Simulation summary

Measurements on Ag1 I1 (F-43m) find a formation enthalpy of -14.91 kcal/mol (zinc blende (γ)).
Q: What does hybrid DFT (HSE06) give for Ag1 I1 (F-43m, no. 216)?
A: The energy of formation is -0.4 eV per atom.

Task: estimate the rVV10 result for P2 Se5 (P21/c, no. 14).
Answer: energy of formation 0.0 eV per atom

Task: estimate the rVV10 result for B2 Hf1 O5 (P21/c, no. 14).
Answer: energy of formation -3.0 eV per atom

Task: estimate the hybrid DFT (HSE06) result for Eu1 Mg2 Sb2 (P-3m1, no. 164).
Answer: energy of formation -0.9 eV per atom

Task: estimate the PBE+U result for β-Bi2Mo2O9.
Answer: energy of formation -1.9 eV per atom

Task: estimate the vdW-DF-cx result for perovskite TbMnO3.
Answer: energy of formation -2.8 eV per atom

Q: What does r²SCAN0 give for As2 Ba1 Mn2 (I4/mmm, no. 139)?
A: The energy of formation is -1.1 eV per atom.

Q: What does DFT (r2SCAN) give for Heusler Mn2VGa?
A: The energy of formation is -0.3 eV per atom.

When CsPbI3 (Pnma) is measured, the formation enthalpy is -538.9 kJ/mol (solution calorimetry in DMSO).
Q: What does HSEsol give for δ-CsPbI3 (Pnma)?
A: The energy of formation is -1.1 eV per atom.

Task: estimate the vdW-DF-cx result for chalcopyrite AgAlS2 (I-42d, no. 122).
Answer: energy of formation -0.8 eV per atom

Q: What does r²SCAN+D3 give for Cs2TlAgBr6 (Fm-3m)?
A: The energy of formation is -1.2 eV per atom.

Experiment gives LuN (Fm-3m) a formation enthalpy of -72.2 kcal/mol (NaCl type).
Task: estimate the optB86b-vdW result for rock-salt LuN.
Answer: energy of formation -2.0 eV per atom

Q: What does revPBE give for thiospinel CuV2S4?
A: The energy of formation is -0.7 eV per atom.

In experiments on GaCl3 (C2/m), the formation enthalpy is -525 kJ/mol (298 K, thermochemical tables).
Q: What does RPA give for GaCl3 (C2/m) (on the r2SCAN+rVV10 structure)?
A: The energy of formation is -1.3 eV per atom.

Experiment gives ScIr2 (Fd-3m) a formation enthalpy of -0.6872 eV/atom (powder, direct synthesis calorimetry).
Q: What does DFT (LDA) give for cubic Laves phase ScIr2?
A: The energy of formation is -0.7 eV per atom.

In the lab, TiPd3 (P63/mmc) shows a formation enthalpy of -260 kJ/mol (powder, direct synthesis calorimetry).
Q: What does DFT-PBE give for D024 TiPd3?
A: The energy of formation is -0.7 eV per atom.

When MgTe (P63mc) is measured, the formation enthalpy is -208 kJ/mol, or -1.08 eV/atom (powder, tabulated experimental enthalpy).
Task: estimate the DFT (r2SCAN) result for wurtzite MgTe.
Answer: energy of formation -1.1 eV per atom

In the lab, Ge1 Ir1 (Pnma) shows a formation enthalpy of -66.2 kJ/mol (by direct synthesis calorimetry).
Q: What does DFT (r2SCAN) give for Ge1 Ir1 (Pnma, no. 62)?
A: The energy of formation is -0.3 eV per atom.

As measured, Cl1 H4 N1 (solid, Pm-3m) has a formation enthalpy of -314.4 kJ/mol (298 K).
Q: What does r²SCAN+D3 give for Cl1 H4 N1 (P-43m, no. 215)?
A: The energy of formation is -0.7 eV per atom.

Task: estimate the PBE0 result for Cd1 Eu1 Ge1 Se4 (Ama2, no. 40).
Answer: energy of formation -1.0 eV per atom

As measured, Cs1 N1 O3 (P31) has a formation enthalpy of -506 kJ/mol, or -1.049 eV/atom (298 K).
Task: estimate the SCAN result for Cs1 N1 O3 (P31, no. 144).
Answer: energy of formation -1.1 eV per atom

Task: estimate the DFT (r2SCAN) result for B3 Ba6 S12 Sb1 (P21/c, no. 14).
Answer: energy of formation -1.6 eV per atom

Task: estimate the BLYP result for GaMo4S8 (F-43m).
Answer: energy of formation -0.8 eV per atom

Task: estimate the HSE06+D3 result for vacancy-ordered double perovskite Cs2TeI6.
Answer: energy of formation -0.9 eV per atom

Task: estimate the r²SCAN+U+rVV10 result for Mo1 O5 V1 (P4/n, no. 85).
Answer: energy of formation -2.1 eV per atom

Task: estimate the PET-OMat (a learned potential that was trained on PBE), at its own relaxed structure and not DFT's result for Ge3 Mo5 (P63/mcm, no. 193).
Answer: energy of formation 0.0 eV per atom

In the lab, PtSi (Pnma) shows a formation enthalpy of -120 kJ/mol (298.15 K).
Task: estimate the optB86b-vdW result for orthorhombic PtSi (Pnma, no. 62).
Answer: energy of formation -0.6 eV per atom

In experiments on Cd3P2 (P42/nmc), the formation enthalpy is -113 kJ/mol (298 K).
Q: What does optB88-vdW give for α-Cd3P2?
A: The energy of formation is -0.1 eV per atom.

Q: What does DFT (r2SCAN) give for ThCr2Si2-type LaPd2As2?
A: The energy of formation is -1.0 eV per atom.

As measured, H1 Li1 O1 (P4/nmm) has a formation enthalpy of -484.93 kJ/mol (298.15 K).
Task: estimate the SCAN result for H1 Li1 O1 (P4/nmm, no. 129).
Answer: energy of formation -1.7 eV per atom

Experiment gives AgCl (Fm-3m) a formation enthalpy of -126 kJ/mol (NaCl type).
Task: estimate the DFT-PBEsol result for B1 AgCl.
Answer: energy of formation -0.4 eV per atom

When SiI4 (Pa-3) is measured, the formation enthalpy is -199.2 kJ/mol (298 K).
Q: What does HSE06, corrected for spin-orbit coupling give for SiI4 (Pa-3)?
A: The energy of formation is -0.4 eV per atom.